First-principles data

With GFN1-xTB (tight binding), we obtain for niobium monosulfide (F-43m) an average volume per atom of 22 Å3/atom. As measured, NbS (P-6m2) has a volume of 15.55 Å³/atom (diffraction).